Computed values

When Ba2PdScO6 (Fm-3m) is calculated with r²SCAN, the volume-normalised absorption cross-section of a small spherical particle in water over 400–700 nm is 8.0 μm²/μm³ and the volume-normalised absorption cross-section of a small spherical particle in water over 700–1350 nm is 3.6 μm²/μm³.
We ran r²SCAN on Y2RhGa2 (C2/m) and found that its Ga 4p PDOS per atom integrated over occupied states is 2.3 and its occupied Ga 4p band center relative to the Fermi level is -2.12 eV.
When Fe3Co4Rh (P4/mmm) is calculated with r²SCAN, the λ_dip (reflectance) is 460 nm and the dip reflectance is 53 %.
When Zr2RhCu (P2_1/m) is calculated with r²SCAN (remark: metallic, and in good metals electrons carry most of the heat), the K/G is 3.61, the v_l is 4.91 km s⁻¹, the transverse sound velocity is 2.21 km s⁻¹, the mean sound velocity v_m is 2.49 km s⁻¹, the Θ_D is 284 K and the κ_min is 0.76 W/m·K.
When TiNb3Te6 (P6_322) is calculated with r2SCAN+rVV10, the D(E_F) with spin-orbit interaction is 0.28 per eV per atom.
We ran r²SCAN on TlBeF3 (Pnma) and found that its calculated energy gap is 5.09 eV.
Experimentally, DyRuAsO (P4/nmm) has a volume of 16.20 Å³/atom (295 K, diffraction). We ran r²SCAN on DyRuAsO (P4/nmm) and found that its average volume per atom is 16.2 Å^3/atom.
When ScIr3 (I4/mmm) is calculated with r²SCAN, the ε_1 at 633 nm is -6.2 and the imaginary permittivity ε″ at 633 nm is 30.